trigonal Zn₂HgCdSe₄ [P3m1] (in the unit cell of CdHgZn₂S₄) was studied in PBEsol, where its hole effective mass mh* harmonically averaged over directions equals 0.160 m_0.
Au3Ag3Sn2 [Pm] was studied in TPSS, where its DOS at the Fermi level equals 0.305 states/eV per atom.
monoclinic Pt₃WSi₄ [Pm] was studied in r2SCAN+rVV10, where its cell volume per atom equals 14.9 Å³/atom.
A two-dimensional (2D) nanosheet of MoTe₂ was studied in PBEsol (remark: doubtful), where its density of states within about 0.2 eV of the Fermi energy equals 0.199 states/eV per atom.
hexagonal NbP [P6₃/mmc] was studied in PBEsol, where its E_form equals -0.87 eV atom⁻¹.
In2AlN3 [Cmc21] (at 20 GPa) was studied in PBE, where its largest In–ligand distance in the first coordination shell equals 2.128 Å and its volume change equals -10.40 %.
Within EAM (force field), TaNi2 [I4/mmm] (+0.75% biaxial strain in the (100) plane) is found to have a cell volume per atom of 12.7 Å³/atom. Experiment gives unstrained TaNi2 (I4/mmm) a volume of 13.23 Å³/atom (diffraction).
monoclinic ordered Ga₀.₆₂₅Al₀.₃₇₅N [Cm] (Cm site ordering, fraction of unlike pairs = 58%) was studied in HSE06@PBE, where its calculated smallest direct gap equals 3.824 eV.